compound; symmetry; system; method; remark; result; experiment
Au2AgIn2; P3m1; at 4 GPa; PBE+D3(BJ); -; ΔV/V -4.846 %; -
Sn4S5Se3; Cm; Cm order with 46% unlike pairs; DFT (LDA); -; calculated energy gap 0.50 eV; SnS1.25Se0.75 (alloy, P-3m1): optical gap = 1.71 eV (300 K, piezoreflectance)
ordered MnSe0.5Te0.5; No. 187; +2.4% biaxial strain in (0001), no Poisson relaxation; DFT-PBE; -; "mean distance to the closest neighbouring atom 2.780 angstrom; minimum distance from Te to its nearest neighbors 2.868 angstrom; first-shell Te bond distance (max.) 2.868 angstrom"; -
In3Se2S; -; 2D form, biaxial in-plane strain ε = +1.5%; optB86b-vdW; doubtful; conduction band minimum below the vacuum level 4.88 eV; -
ordered Ga0.625Al0.375N; No. 8; uniaxial [001] strain of -2%; DFT-PBEsol; -; "first-shell Ga bond distance (max.) 1.958 angstrom; mean ε_trans 0.574 %"; -
PtWS4; -; 2D form; DFT-PBEsol; -; DOS near EF (about ±0.2 eV) 0.459 states/eV per atom; -
ordered Sn0.25Ge0.75O2; No. 47; -; DFT-PBE; -; enthalpy of formation -1.57 eV per atom; -
2H-WSSe; -; strained +5.4% in shear between [0001] and [11-20]; GFN1-xTB (tight binding); -; calculated energy gap 1.49 eV; WSSe (P3m1): optical gap = 1.84 eV (film, 1 layer, photoluminescence band centre)
hexagonal La2O3; No. 164; +0.75% biaxial strain parallel to (0001); DFT-PBEsol; -; "a 3.934 angstrom; cell length c 5.977 angstrom; mass density 6.754 g/cm^3; mean distance to the closest neighbouring atom 2.429 angstrom; minimum distance from La to its nearest neighbors 2.361 angstrom; first-shell La bond distance (max.) 2.702 angstrom"; "unstrained La2O3 (La2O3 type (D5_2), P-3m1): a = 3.93, c = 6.11 Å; unstrained La2O3 (P-3m1): density = 6.51 g/cm³ (approximate)"
ordered In0.5Al0.5GaS3; No. 8; uniaxial [010] strain of +1.5%; PET-OMat-S (machine-learned potential); -; "E_strain 1.485 meV/atom; uniaxial stress σ (positive in tension) 1.511 GPa"; -
Al5InAsSb5; Cm; -; DFT-r2SCAN; -; enthalpy of formation -0.29 eV per atom; -
MoSTe; No. 160; -1.5% biaxial strain parallel to (0001); PET-OMAD-S+D3(BJ) (machine-learned potential); -; average volume per atom 18.8 Å3/atom; -
anti-CdCl2-type Cs2O; No. 166; +2% biaxial strain in (0001), no Poisson relaxation; DFT-PBEsol; without LO-TO splitting; ω_max(Γ) 274 cm-1; -
body-centered tetragonal ZnO; -; at p = 3 GPa; DFT (LDA); -; calculated energy gap 1.10 eV; ZnO (P63mc) at ambient pressure: band gap = 3.35 eV (300 K)
HfZr3Se8; Cmmm; -; DFT-r2SCAN; -; average volume per atom 23.6 Å3/atom; -
NaAuRe2O8; I-4; at 4.5 GPa; DFT-r2SCAN; -; calculated Eg (direct) 1.517 eV; -
Ni3Pt2Co3; No. 115; +0.8% biaxial strain parallel to (001); SevenNet-l3i5 (machine-learned potential); -; average volume per atom 12.2 Å3/atom; -
SbAlPAs; No. 156; -; PBE+D3; -; enthalpy of formation -0.10 eV per atom; -
BiSbGa2Te6; -; 2D form; DFT-PBE; -; CBM effective mass 0.20 m₀; -
AgLiCl2; No. 166; -; PBE+D3; -; CBM effective mass 0.54 m₀; -
Ta2LuYO8; No. 3; -; DFT-PBEsol; -; average volume per atom 11.8 Å3/atom; -
ordered Sr0.5Ca0.5O; No. 187; -; DFT-PBE; -; hole effective mass mh* harmonically averaged over directions 0.812 m₀; -
Al3BAs4; P-43m; -; DFT (LDA); -; frequency of the lowest Γ-point optical mode (negative values denote imaginary frequencies) 102.0 cm-1; -
ZrWSe4; No. 156; -; rev-vdW-DF2; -; DOS near EF (about ±0.2 eV) 0.347 states/eV per atom; -
WS2; -; 2D form; DFT (LDA); -; ionization energy 5.95 eV; -
AuTe2I; No. 51; +1.5% biaxial strain parallel to (010); DFT-r2SCAN; -; "E_strain 2.494 meV/atom; mean biaxial stress (tension positive) 0.834 GPa"; -
AlGaYN3; No. 156; -; DFT-PBE; -; enthalpy of formation -0.78 eV per atom; -
PdCoFe2; No. 47; -; DFT-PBE; -; "DOS near EF (about ±0.2 eV) 1.068 states/eV per atom; mean Fermi velocity ⟨vF⟩ 2.825 10⁵ m/s; spin polarization near the Fermi level -72.25 %; maximum site-projected spin moment 2.837 μB"; -
TaTiSn2O6; No. 25; +2% biaxial strain parallel to (001); rSCAN; -; DOS near EF (about ±0.2 eV) 0.354 states/eV per atom; -
NiLiO2; No. 12; +4.5% biaxial strain parallel to (100); DFT-PBEsol; doubtful; "mean distance to the closest neighbouring atom 1.994 angstrom; minimum distance from Ni to its nearest neighbors 1.956 angstrom; first-shell Ni bond distance (max.) 1.958 angstrom"; -
NiCoSrBaO5; No. 47; -3% biaxial strain parallel to (100); DFT-PBE; -; "a 3.878 angstrom; lattice parameter b 5.411 angstrom; cell length c 5.427 angstrom; mass density 6.161 g/cm^3; mean distance to the closest neighbouring atom 2.059 angstrom; minimum distance from Sr to its nearest neighbors 2.698 angstrom"; -
BiSnSbSe4; -; 2D form; HSE06@PBE; doubtful; ionization energy 5.72 eV; -